Simulation summary

With r2SCAN, we obtain for ZrN (zirconium nitride) (space group P6_3/mmc, #194) a K0 of 258 GPa. Experimentally, ZrN (Fm-3m) has a bulk modulus of 216 GPa (single crystal, from measured single-crystal elastic constants).

Calculations on CdC2Se2O6F6 (space group R-3, #148) with HSE06+D3 yield a theoretical minimum direct band gap of 5.83 eV, a theoretical band gap with SOC of 5.47 eV, a crystallographic density Dx of 3.14 g cm⁻³ and a ΔE vs. competing phases of 408 meV/atom.

Calculations on Ca3PI3 (space group I4_132, #214) with r²SCAN+U ΔSCF, scaled to measurement yield an estimated lowest 4f→5d absorption energy of Ce³⁺ of 2.58 eV.

With r2SCAN, we obtain for a Ni5ThSi3(131) slab (space group Cmcm, #63) (NSP calculation) a surface energy γ of 1.98 J m⁻².

Calculations on Ti7SnC16O48 (space group P-1, #2) with r²SCANh yield a theoretical band gap with SOC of 3.30 eV, a crystallographic density Dx of 2.83 g cm⁻³ and a ΔE vs. competing phases of 43 meV/atom.

With the study of a defect (r²SCAN+rVV10, against HSE06's band edges), we obtain for an O interstitial defect in Zn2MgTe3 (space group Cc, #9) an energy of formation of the defect with the Fermi energy at the gap centre, in the growth limit that favours it of 2.54 eV and an interstitial formation energy at mid-gap (elemental reference) of -1.54 eV.

With PBEsol, we obtain for Ag5Ca3 (space group P-62m, #189) (compare: mixture) a V0 (PBEsol) of 23.11 Å³/atom and a PBEsol formation energy of -0.263 eV atom⁻¹.

Calculations on Co7Si16Bi (space group Fm-3m, #225) with r2SCAN yield a K0 of 164 GPa.

With HSE06, we obtain for CsB5O8 (cesium pentaborate) (space group Pnma, #62) a theoretical minimum direct band gap of 7.61 eV, a crystallographic density Dx of 3.17 g cm⁻³ and a ΔE vs. competing phases of 14 meV/atom.

With G₀W₀@r²SCAN (with r²SCAN's spin-orbit coupling added), we obtain for tetragonal perovskite strontium stannate a theoretical smallest direct gap from G0W0 with spin-orbit coupling of 4.17 eV and a theoretical difference between the direct and fundamental band gaps (G0W0+SOC) of 0.04 eV.

Calculations on Y2GaSbO7 (space group Imma) with r2SCAN yield a net spin moment of 0.00 μB/atom.

With r2SCAN, we obtain for the (100) surface of Y2CdGe2 (space group P4/mbm) a vacuum work function of 4.01 eV.

With a fit to the RPA's screening (on r²SCAN's bands), we obtain for SnZrO4 (space group Cmmm, #65) a screening parameter μ of 1.43 Å⁻¹.

Calculations on the (01-12) surface of Ba2LaSbO6 (space group R-3) with HSE06, as a correction to r²SCAN yield an electron affinity χ calculated with HSE06 of -0.51 eV and a HSE06-calculated ionization energy (IE) of 5.43 eV.

With HSE06, we obtain for CdAg2SiTe2S2 (space group C2, #5) a theoretical minimum direct band gap of 1.67 eV.

With r²SCAN+U with 0 eV on Cr, we obtain for Ca2CrO4 (space group Pna21) (u: Cr 0) an overpotential for the oxygen evolution reaction (OER) of 1.16 V, a Gibbs free energy change for converting adsorbed OH to adsorbed O of 1.30 eV and a free energy of adsorption ΔG_ads of OH of -0.45 eV.

With r²SCAN+rVV10, we obtain for IrLa6O12 (space group R-3, #148) a K0 of 134 GPa.

Calculations on CaSrGe (space group P4/nmm, #129) with G0W0 with spin-orbit coupling yield a theoretical energy band gap of 1.10 eV.

Calculations on W7Mo5 (space group Cmmm) with r2SCAN yield a shear modulus G of 145 GPa and an elastic modulus (E) of 375 GPa.

Calculations on an ordered Hf0.25Ti0.75C(100) slab (space group Pm-3m, #221) with r2SCAN (remark: on the HfTiC2 side of (100), O next to Hf, H to C) yield a r2SCAN energy of H2O fragments coadsorbed on neighboring sites of -0.95 eV.

With r2SCAN, we obtain for zinc blende aluminum phosphide a shear modulus G of 52 GPa and an elastic modulus (E) of 130 GPa.

Calculations on an orthorhombic calcium stannate(001) slab with r2SCAN yield a surface energy γ of 1.39 J m⁻².

With r²SCAN+D4, we obtain for Er4C2O (space group R-3m, #166) (remark: 4f moments left out) a net spin moment of 0.00 μB/atom.

Calculations on CuPt6Pd (space group Fm-3m, #225) with r2SCAN yield a net spin moment of 0.00 μB/atom.

With r²SCAN+rVV10, we obtain for a Cu3AsS4(110) slab (space group Pmn2_1, #31) (remark: about 0.4 eV more on a face of like energy) an electron affinity χ from a semilocal functional of 4.72 eV and an ionization energy (IE) calculated with a semilocal XC functional of 4.90 eV.

With r²SCAN+U, we obtain for MnCa4O5 (space group I4/m, #87) a formation enthalpy of -3.01 eV atom⁻¹.

Calculations on a neutral O vacancy defect in Ti5Al2Mg2O15 (space group C2/m, #12) (O-rich) with r2SCAN yield an E_form of 3.20 eV.

Calculations on Ga at infinite dilution in GaTi16Si31 (space group C2, #5) with PBEsol yield a dopant solution energy of 0.35 eV, a dopant solution enthalpy ΔH_sol at the solid solubility limit of 0.47 eV, a volume change per dopant atom of 3.3 Å^3 and a dopant–vacancy binding energy of 0.29 eV.

Calculations on SnNb3C (space group Cmcm, #63) with r2SCAN yield a formation enthalpy of -0.42 eV atom⁻¹.

Calculations on AgRuY2 (space group P4/mmm, #123) with r2SCAN yield a net spin moment of 0.00 μB/atom.

With the study of adsorption in BEEF-vdW (on RPBE's structures), we obtain for an In2Au6Cu(301) slab (space group P4_2/mnm, #136) a BEEF-vdW uncertainty in the adsorption energy of OH of 0.25 eV.

Calculations on CdBaPF (space group P4/nmm, #129) with r²SCAN+rVV10, without spin-orbit coupling, at 300 K yield a m*_DOS,e of 0.39 m₀ and a density of states effective mass of holes mdh of 2.74 m₀.